Calculated properties

r2SCAN gives PdNiSi2 in Pmn21 a cell volume per atom of 13.4 Å³ per atom. rSCAN predicts that Mg4SeSTe2 in Pm has a cell volume per atom of 28.6 Å³ per atom. PBE predicts that Cd2HgSe2S in P3m1 has a cell volume per atom of 28.9 Å³ per atom. SevenNet-0 (machine-learned potential) predicts that 4H-carborundum has a cell volume per atom of 10.5 Å³ per atom. When SiC (51-layer polytype, R3m) is measured, the volume is 10.34 Å³/atom (diffraction). r2SCAN predicts that bismuth triselenide (Bi2Se3) in Pnma has a cell volume per atom of 29.7 Å³ per atom. Experimentally, Bi2Se3 (Pnma) has a volume of 28.11 Å³/atom (diffraction). PBEsol predicts that Nb6BiSb in Pm-3 has a cell volume per atom of 18.3 Å³ per atom. PET-OMat-S (machine-learned potential) gives Fe5PtNi4 in P4/mmm a cell volume per atom of 11.8 Å³ per atom. PBE predicts that ZrTiSi2 in Pmn21 has a cell volume per atom of 16.4 Å³ per atom. LDA gives InGaSe2 in R3m a cell volume per atom of 25.6 Å³ per atom. PBE predicts that M'-yttrium orthotantalate has a cell volume per atom of 12.6 Å³ per atom. Measurements on it find a volume of 12.22 Å³/atom (diffraction). PET-MAD-S 1.6 (machine-learned potential) gives tetragonal strontium zirconium oxide in I4/mcm a cell volume per atom of 13.9 Å³ per atom. In experiments on SrZrO3 (Pnma), the volume is 13.79 Å³/atom (diffraction). PBE gives SiTeS in I212121 a cell volume per atom of 29.4 Å³ per atom. PBE gives CaMg2AsN in C2/m a cell volume per atom of 21.7 Å³ per atom. PET-MAD-S 1.6 (machine-learned potential) predicts that BaSiN2 in Cmce has a cell volume per atom of 15.2 Å³ per atom. In the lab, BaSiN2 (Cmce) shows a volume of 15.09 Å³/atom (150 K, diffraction). MACE-MPA-0 (machine-learned potential) gives Na6MnCl8 in Fm-3m a cell volume per atom of 24.4 Å³ per atom. Experimentally, Na6MnCl8 (Fm-3m) has a volume of 23.59 Å³/atom (diffraction). PBE+D3(BJ) predicts that HfSSe in P3m1 has a cell volume per atom of 22.9 Å³ per atom. PBEsol predicts that SrZn2PSb in P3m1 has a cell volume per atom of 23.1 Å³ per atom. PET-MAD-S 1.6 (machine-learned potential) gives CsKPdF6 in F-43m a cell volume per atom of 18.1 Å³ per atom. r2SCAN predicts that karrooite (magnesium dititanate) in Cmcm has a cell volume per atom of 11.4 Å³ per atom. As measured, it has a volume of 11.37 Å³/atom (diffraction). MACE-MPA-0 (machine-learned potential) predicts that PdNiGe2 in Pmn21 has a cell volume per atom of 15.2 Å³ per atom. PBEsol gives LaSO in Cmce a cell volume per atom of 18.9 Å³ per atom. In the lab, it shows a volume of 19.43 Å³/atom (diffraction). LDA predicts that Li2CdSiO4 in Pmn21 has a cell volume per atom of 10.5 Å³ per atom. As measured, Li2CdSiO4 (Pnma) has a volume of 11.11 Å³/atom (diffraction). LDA gives TaW3CN3 in P4mm a cell volume per atom of 10.2 Å³ per atom. PBE+D3 gives Te2Se in C2 a cell volume per atom of 31.0 Å³ per atom. GFN1-xTB (tight binding) gives elemental silicon-I a cell volume per atom of 22.0 Å³ per atom. As measured, it has a volume of 20.02 Å³/atom (diffraction). r2SCAN predicts that InGaAl2AsSb3 in Pm has a cell volume per atom of 28.9 Å³ per atom. LDA gives Sb4Se3STe2 in Pm a cell volume per atom of 27.5 Å³ per atom. GFN1-xTB (tight binding) gives γ-CuI in F-43m a cell volume per atom of 29.7 Å³ per atom. Measurements on CuI (F-43m) find a volume of 29.08 Å³/atom (diffraction). PBE+D3(BJ) gives PdNb2S6 in C2/m a cell volume per atom of 18.4 Å³ per atom. rVV10 predicts that SnWS2Se2 in P3m1 has a cell volume per atom of 22.4 Å³ per atom. PBEsol predicts that AlB2-type NbB2 in P6/mmm has a cell volume per atom of 9.1 Å³ per atom. MACE-MPA-0 (machine-learned potential) gives WGeSi in Cmmm a cell volume per atom of 14.4 Å³ per atom.